compound & symmetry & case & theory & remark & result & experiment \\
\hline
monoclinic Ga2AlBAs4 & Cm, No. 8 & - & r2SCAN & - & formation energy -0.29 eV per atom & - \\
triclinic Hf3ZrO8 & P-1, No. 2 & - & WC & doubtful & hole mass (harmonic mean over directions) 1.224 m_e & - \\
γ-indium(II) selenide & R3m, No. 160 & - & optB88-vdW & - & bulk modulus 26 GPa & bulk modulus = 24 GPa (γ, single crystal, single-crystal XRD) \\
Zr3Al3C5 & P63/mmc & at 6 GPa & LAK & - & density of states within about 0.4 eV of the Fermi level 0.081 states/eV per atom & - \\
BN & F-43m & - & PBE & without LO-TO splitting & highest zone-center phonon frequency 1026 cm⁻¹ & highest zone-centre phonon = 1056 cm⁻¹ (zinc blende (cubic), Raman scattering) \\
hexagonal V2WMoS8 & P-6m2, No. 187 & - & r2SCAN & - & net magnetic moment 0.16 μB per atom & - \\
monoclinic GeSi2O6 & C2, No. 5 & -1% (001) biaxial strain & rigid-ion Morse (force field) & - & volume 13.5 Å³ per atom & - \\
Pb4Cd4S7Se & Cm & - & PET-MAD-S 1.6 (machine-learned potential) & - & volume 29.1 Å³ per atom & - \\